First-principles data

terbium borate (TbBO3) in C2/c, no. 15 was studied in DFT-r2SCAN, where its V/N equals 11 Å³/atom.
Within r2SCANh, BaPbTi2O6 in Amm2, no. 38 is found to have a V/N of 13 Å³/atom.
When SiS2 (I-42d) is measured, the volume is 21.34 Å³/atom (diffraction). Within r2SCAN+rVV10, silicon(IV) sulfide (SiS2) in P4_2/nmc, no. 137 is found to have a V/N of 21 Å³/atom.
BaCa4Ge2N6 in C2/m, no. 12 was studied in DFT-r2SCAN, where its V/N equals 16 Å³/atom.
CaMg2P2 in Pnma, no. 62 was studied in DFT-r2SCAN, where its V/N equals 22 Å³/atom.
CsRbCd2Br6 in R32 was studied in r2SCAN+rVV10, where its V/N equals 33 Å³/atom.
Ta2NbMoCN3 in P3m1 was studied in DFT-r2SCAN, where its V/N equals 11 Å³/atom.
Y2MnO5 in C2/m, no. 12 was studied in DFT-r2SCAN, where its V/N equals 13 Å³/atom.
Within DFT-r2SCAN, Fe5TiO9 in P3c1, no. 158 is found to have a V/N of 10 Å³/atom.
FeCoBe2 in Fm-3m, no. 225 (non-spin-polarized) was studied in DFT-r2SCAN, where its V/N equals 9 Å³/atom.
HgIn4Br5 in P4/m was studied in r2SCAN+rVV10, where its V/N equals 29 Å³/atom.
Within DFT-r2SCAN, Bi3Rh3O11 in Pmn2_1, no. 31 is found to have a V/N of 13 Å³/atom.
GaSbS in Pbam, no. 55 was studied in r2SCAN+rVV10, where its V/N equals 26 Å³/atom.
AgGeSbSe3 in P21/c was studied in DFT-r2SCAN, where its V/N equals 26 Å³/atom.
Within DFT-r2SCAN, Na2Li10Sn3Sb in P4/mmm, no. 123 is found to have a V/N of 19 Å³/atom.
ScW2C3 in P-6m2 was studied in DFT-PBEsol, where its V/N equals 11 Å³/atom.
Ta3Re2B2 in Cmmm, no. 65 was studied in DFT-r2SCAN, where its V/N equals 13 Å³/atom.
Within r2SCAN+rVV10, NH4In4Br5 in P-4, no. 81 is found to have a V/N of 22 Å³/atom.
When Li3GaF6 (C2/c) is measured, the volume is 10.22 Å³/atom (293 K, diffraction). trilithium hexafluorogallate (Li3GaF6) in P2_1/c, no. 14 was studied in r2SCAN+D4, where its V/N equals 9 Å³/atom.
Within revTPSS, ZrRuTe in F-43m, no. 216 is found to have a V/N of 20 Å³/atom.
In experiments on NiGa (Pm-3m), the volume is 12.02 Å³/atom (diffraction). Within DFT-r2SCAN, NiGa in P6/mmm, no. 191 is found to have a V/N of 14 Å³/atom.
TlCuCd2Sb2Se4S2 in I-42m, no. 121 was studied in DFT-r2SCAN, where its V/N equals 28 Å³/atom.
discandium carbide (Sc2C) in R-3m, no. 166 was studied in DFT-r2SCAN, where its V/N equals 18 Å³/atom.
NaSmCoTaO6 in Pmn21 was studied in DFT-r2SCAN, where its V/N equals 11 Å³/atom.
CaYPd6B in F-43m, no. 216 was studied in DFT-r2SCAN, where its V/N equals 16 Å³/atom.
BaCa2Zn4ON4 in R-3m was studied in DFT-r2SCAN, where its V/N equals 13 Å³/atom.
ScNb2 in P-3m1, no. 164 was studied in DFT-r2SCAN, where its V/N equals 19 Å³/atom.
Within r2SCAN+U, CuHgO2 in P2_1/c, no. 14 is found to have a V/N of 13 Å³/atom.
KW2SbO8 in P1, no. 1 was studied in r2SCAN+rVV10, where its V/N equals 15 Å³/atom.
Within DFT-r2SCAN, LiPd4O5 in P4_2/m, no. 84 is found to have a V/N of 12 Å³/atom.
LiMg2Bi2 in C2/m, no. 12 was studied in r2SCAN+rVV10, where its V/N equals 27 Å³/atom.
Within DFT-r2SCAN, Sc4AsS3 in I4/mmm, no. 139 is found to have a V/N of 18 Å³/atom.